We ran PBEsol on ZrSiC2 (P3m1) (remark: doubtful) and found that its relative permittivity ε_r (electronic contribution, averaged over directions) is 15.69 and its directionally averaged long-wavelength refractive index is 3.961.

When B3 beryllium telluride (under biaxial strain of +1.5% in the (001) plane) is calculated with PBE, the relative permittivity ε_r (electronic contribution, averaged over directions) is 7.512, the directionally averaged long-wavelength refractive index is 2.741 and the linear birefringence (e-ray index minus o-ray index) is -0.034. In experiments on unstrained BeTe (F-43m), the electronic permittivity is 6.9 and the refractive index is 2.65 (at 589 nm).

We ran PBE on ordered Na0.75Li0.25Br (Pm-3m) and found that its relative permittivity ε_r (electronic contribution, averaged over directions) is 2.935, its directionally averaged long-wavelength refractive index is 1.713 and its linear birefringence (e-ray index minus o-ray index) is 0.000.

When ordered Sc0.5In0.5N (P4/mmm) (-3% biaxial strain parallel to (001), zero out-of-plane strain) is calculated with PBEsol (remark: doubtful), the relative permittivity ε_r (electronic contribution, averaged over directions) is 10.50 and the directionally averaged long-wavelength refractive index is 3.241.